First-principles data

TaRhCo4 (space group F-43m) | r2SCAN+rVV10 | net magnetization: 1.19 μB/atom
AgMn2InTe4 (space group I-42m), -1.5% biaxial strain in the (001) plane | PBEsol+U | net magnetization: 0.00 μB/atom
GaCo4Y (space group F-43m) | HSE | net magnetization: 1.21 μB/atom [observed: GaCo4Y (alloy, P6/mmm): saturation moment per atom 0.7167 μB (4 K, magnetisation to 9 T)]
CrZnO3 (space group R-3) | AM05 | net magnetization: 0.40 μB/atom
Fe7Mn (space group Fm-3m), in the MnNi7 lattice | r2SCAN+rVV10 | net magnetization: 2.73 μB/atom
InCuNiNb (space group F-43m), in the HfNiCuIn lattice | r²SCAN | net magnetization: 0.00 μB/atom
MnGa (space group P213) | MS1 | net magnetization: 1.58 μB/atom
FeMn2Si3 (space group Cmmm) | r²SCAN | net magnetization: 0.91 μB/atom
Sc3TiAu4 (space group P4/mmm) | WC | net magnetization: 0.14 μB/atom
BiAlCu2O6 (space group R3) | GGA-PBEsol | net magnetization: 0.20 μB/atom
CuSrO6I (space group P312) | HISS | net magnetization: 0.22 μB/atom
Co8W (space group I4/mmm) | HSE | net magnetization: 1.67 μB/atom
FeBiO3 (space group R-3c) | r²SCAN | net magnetization: 1.00 μB/atom [observed: FeBiO3 (perovskite): saturation moment per atom 0.01 μB (in a saturating field, 5 K, weak ferromagnetism of canted antiferromagnet, epitaxial film, SQUID magnetometry)]
Au8Mo (space group I4/mmm) | r²SCAN | net magnetization: 0.41 μB/atom
InCoO4 (space group P2_1/c), in the IrInO4 lattice | rMS-RPBEl | net magnetization: 0.33 μB/atom
VTe2 (space group P-3m1), strained +1.2% in shear between [1-100] and [0001] | r2SCAN+SOC (remark: doubtful: the cells may be in different spin or electronic states, so their differences needn't come from the stated change) | net magnetization: 0.44 μB/atom
Cu3Au-type Ni3Mn | optB88-vdW | net magnetization: 1.18 μB/atom [observed: saturation moment per atom 1.015 μB (ordered, annealed 3 weeks at 470 C, extrapolated to infinite field and 0 K, specific magnetization)]
InCoPtSc (space group F-43m) | r²SCAN | net magnetization: 0.29 μB/atom
Fe2TlNaSe4 (space group C2), in the NaTlFe2S4 lattice | r²SCAN (remark: doubtful: it relaxed to a cell whose proportions differ from the given one's by over 8%) | net magnetization: 0.00 μB/atom
Co4PtNi (space group P6/mmm), at 9 GPa | MS-B86bl | net magnetization: 1.46 μB/atom
L12 CoNi3 (space group Pm-3m) | GGA-PBEsol | net magnetization: 0.91 μB/atom [observed: CoNi3 (alloy, Fm-3m): saturation moment per atom 0.9625 μB (magnetic induction)]
Pd5MnP (space group P4/mmm), in the MnNi5P lattice | AM05 | net magnetization: 0.60 μB/atom [observed: unstrained Pd5MnP (anti-CeCoIn5-type tetragonal, P4/mmm): saturation moment per atom 0.5714 μB (powder, 2 K, isothermal magnetization)]
YCuMnGe2 (space group I-4m2) | r²SCAN | net magnetization: 0.74 μB/atom
KIrF6 (space group R-3m) | GGA-PBEsol | net magnetization: 0.25 μB/atom
Mn2CSb (space group P63/mmc), on the lattice of Nb2CSb | r2SCAN+SOC | net magnetization: 1.77 μB/atom
V2CaO4 (space group Fd-3m) | WC | net magnetization: 0.57 μB/atom
L21 MnFe2Ga (space group Fm-3m) | HSEsol (remark: not the ground state) | net magnetization: 2.51 μB/atom
PbMnY (space group P6_3/mmc) | r²SCAN | net magnetization: 1.30 μB/atom
Sn2Mn2Y (space group Fmmm) | GGA-PBEsol | net magnetization: 0.91 μB/atom
UNBr (space group P4/nmm) | MGGAC | net magnetization: 0.67 μB/atom
SnFeMn2 (space group F-43m) | rMGGAC (remark: doubtful) | net magnetization: 0.33 μB/atom [observed: SnFeMn2 (alloy, P63/mmc): saturation moment per atom 1.045 μB (5 K, neutron powder diffraction)]
Fe2TaZr (space group P4/mmm) | r2SCAN+SOC | net magnetization: 0.33 μB/atom